{"compound": "Be2SiO4", "space_group": "P-42m, #111", "experiment": "Be2SiO4 (R-3): band gap = 8.5 eV (single crystal, 300 K, estimate from VUV reflection and luminescence excitation spectra)", "method": "HSE06", "calculated smallest direct gap [eV]": 8.21}
{"compound": "LiBe2GaTe4", "space_group": "I-42m, #121", "method": "HSEsol", "calculated smallest direct gap [eV]": 2.73, "calculated density [g/cc]": 5.04, "energy above the convex hull of competing phases [meV per atom]": 34}
{"compound": "La3Au3BiSb3", "space_group": "R3c, #161", "method": "HSE06", "calculated smallest direct gap [eV]": 1.00, "calculated density [g/cc]": 9.85, "energy above the convex hull of competing phases [meV per atom]": 1}
{"compound": "Ti2O3(TeO3)", "space_group": "P2_1/c, #14", "method": "r2SCAN+rVV10", "calculated smallest direct gap [eV]": 2.65}
{"compound": "NaAlTe2", "space_group": "C2/c, #15", "method": "HSE06", "calculated smallest direct gap [eV]": 2.45}
{"compound": "AgAuCl2", "space_group": "R-3m, #166", "method": "HSEsol", "calculated smallest direct gap [eV]": 2.76, "calculated band gap with SOC [eV]": 2.69, "calculated density [g/cc]": 6.11, "energy above the convex hull of competing phases [meV per atom]": 35}
{"compound": "Li4Cu2Te3", "space_group": "P-3m1, #164", "method": "r2SCAN+D4", "calculated smallest direct gap [eV]": 1.62}
{"compound": "PbP2N4", "space_group": "Ama2, #40", "method": "HSE06", "calculated smallest direct gap [eV]": 4.64}
{"compound": "Na4UO5", "space_group": "I4/m, #87", "method": "HSE06", "calculated smallest direct gap [eV]": 4.15, "calculated band gap with SOC [eV]": 3.73}
{"compound": "Rb6Si8O19", "space_group": "C2", "method": "HSE06", "calculated smallest direct gap [eV]": 5.32, "calculated band gap with SOC [eV]": 5.31}
{"compound": "Sb2Se2S", "space_group": "Pnma, #62", "experiment": "Sb2Se2S (alloy, Pnma): band gap = 1.25 eV (nanostructure, optical absorption)", "method": "r2SCAN+rVV10", "calculated smallest direct gap [eV]": 1.17}
{"compound": "sanmartinite (ZnWO4)", "experiment": "density = 7.872 g/cm³ (wolframite, 298 K, X-ray diffraction)", "method": "r2SCANh", "calculated smallest direct gap [eV]": 4.24, "calculated band gap with SOC [eV]": 4.19, "calculated density [g/cc]": 7.96, "energy above the convex hull of competing phases [meV per atom]": -56}
{"compound": "Li2CdZn2Ge3P4S4", "space_group": "P-4, #81", "method": "HSE06", "calculated smallest direct gap [eV]": 2.20, "calculated density [g/cc]": 3.64, "energy above the convex hull of competing phases [meV per atom]": 46}
{"compound": "AlN", "space_group": "P6_122, #178", "experiment": "AlN (F-43m): smallest direct gap = 5.93 eV (film, spectroscopic ellipsometry)", "method": "HSE06", "calculated smallest direct gap [eV]": 1.95}
{"compound": "InGaP2", "space_group": "F-43m, #216", "experiment": "Ga0.5In0.5P (alloy, F-43m): band gap = 1.9 eV (298 K, direct, disordered, lattice-matched to GaAs, spectroscopic ellipsometry); InGaP2 (alloy, F-43m): band gap = 1.9 eV (295 K)", "method": "HSE06", "calculated smallest direct gap [eV]": 1.48, "calculated band gap with SOC [eV]": 1.44, "calculated density [g/cc]": 4.45, "energy above the convex hull of competing phases [meV per atom]": 40}
{"compound": "Be2Si5N8", "space_group": "P-42m, #111", "method": "HSE06", "calculated smallest direct gap [eV]": 4.52}